DFT results

* MgO [Fm-3m], (001) surface, 16.8 Å film: PBE+D3 electron affinity 1.09 eV [lab value: MgO (Fm-3m): electron affinity 1 eV]
* tetragonal silver indium disulfide, (110) surface plane, thickness t = 6.3 Å: r²SCAN electron affinity 4.28 eV
* AsSbBrCl2I3, sheet: r²SCAN (remark: doubtful) electron affinity 3.86 eV
* 2H-zinc monosulfide, (10-10) surface plane, thickness t = 13.3 Å: r²SCAN electron affinity 3.60 eV [lab value: ZnS (phase not stated): electron affinity 3.9 eV (300 K)]
* AgCuGeSe3 [#8], (010) surface plane, thickness t = 4.1 Å: PBE+D3 electron affinity 3.83 eV
* Ga2S3 [Imm2], (110) surface, 13.7 Å film: GGA-PBE electron affinity 4.05 eV
* ordered KCl0.5Br0.5 [#166], (11-20) surface plane, thickness t = 6.8 Å: GGA-PBE electron affinity 1.62 eV
* Sc2InAlN4 [#12], (010) surface plane, thickness t = 4.8 Å: GGA-PBE electron affinity 3.53 eV
* In2Al2BAs5 [Cm], (010) surface, 6.0 Å film: GGA-PBEsol electron affinity 4.83 eV
* Sb2SeTe2, nanosheet: GGA-PBEsol electron affinity 4.35 eV
* wurtzite gallium mononitride [#186], (10-10) surface plane, thickness t = 5.5 Å: r²SCAN electron affinity 3.61 eV [lab value: electron affinity 4.06 eV ((10-10) face, scanning tunnelling spectroscopy in vacuum)]
* CuTlSe2 [#122], (110) surface plane, thickness t = 8.3 Å: GGA-PBEsol electron affinity 4.74 eV